Computed values

formula; space group; system; theory; remark; result; experiment
SrCaMgPAs; Cmc2_1, orthorhombic; +3.6% biaxial strain parallel to (100); HSE06 hybrid DFT; -; mean atomic volume 27.4 Å^3/atom; -
Sr2PdLiAs2; P-6m2; -; HSE06 hybrid DFT; doubtful: it includes the strain energy of another functional's geometry; heat of formation -1.12 eV per atom; -
C3H9ClSn; P2_1/m, monoclinic; at a pressure of 1 GPa; HSE06+D3; -; "longest H bond length in the first coordination shell 1.087 Å; ΔV/V -9.676 %"; -
Sc2NbSbO8; Cmmm, orthorhombic; -; SevenNet-0 (machine-learned potential); -; mean atomic volume 12.3 Å^3/atom; -
MgHCl; P63/mmc; +0.75% biaxial strain in the (11-20) plane; r2SCAN meta-GGA; -; mean atomic volume 19.7 Å^3/atom; -
C4Cl6Ge2O4Ru; P2_1/c, monoclinic; at a pressure of 2 GPa; PET-OMat-S+D3(BJ) (machine-learned potential); -; mean atomic volume 19.3 Å^3/atom; C4Cl6Ge2O4Ru (P21/c) at ambient pressure: volume 22.58 Å³/atom (diffraction)
W2Ru2Cu3Ni; Cm, monoclinic; -; DFT (PBEsol); -; heat of formation 0.20 eV per atom; -
LaNiO2; P4/mmm, tetragonal; +2.4% strain along [001], no Poisson relaxation; DFT-LDA; -; "DOS near EF (about ±0.2 eV) 0.327 states/eV per atom; Fermi velocity averaged over the Fermi surface 4.694 10⁵ m/s; degree of spin polarisation around EF -9.98 %; largest atomic spin magnetic moment 0.120 μ_B"; -
RuCo2Ni2Si10; R3m, rhombohedral; -; GFN1-xTB (tight binding); -; mean atomic volume 14.8 Å^3/atom; -
CoCu7; Fm-3m, cubic; -; HSE06 hybrid DFT; "not the ground state; doubtful"; mean atomic volume 12.1 Å^3/atom; -
MnZnB; Cmmm; -; PBEsol+SOC; -; "DOS near EF (about ±0.2 eV) 0.664 states/eV per atom; largest atomic spin magnetic moment 0.579 μ_B; largest magnitude of the atomic orbital moment μL 0.003 μ_B"; -
BiAt3; R-3; -; rev-vdW-DF2; -; "isotropic shear modulus μ (Hill approximation) 6.60 GPa; Young's modulus (Voigt–Reuss–Hill average) 16.74 GPa; single-crystal elastic constant C11 23.59 GPa; single-crystal elastic constant C12 7.52 GPa; single-crystal elastic constant C13 6.96 GPa"; -
InAl2As2Sb; Cm, monoclinic; -; DFT (PBEsol); -; "longitudinal sound velocity vl (polycrystalline) 4.702 km s⁻¹; speed of sound (shear waves, polycrystal) 2.609 km s⁻¹; θD^el 290.3 K"; -
Ag4HF3; Pm-3m, cubic; -; evGW0@PBEsol; -; calculated bandgap 1.36 eV; -
GaScAl2N4; I-4m2; -; DFT (PBEsol); -; mean atomic volume 9.4 Å^3/atom; -
Cd2Zn2Hg2S3Se3; P1; P1 order with 50% unlike pairs; HSE06 hybrid DFT; doubtful: it includes the strain energy of another functional's geometry; ΔE vs. Cm order -0.162 meV/atom; -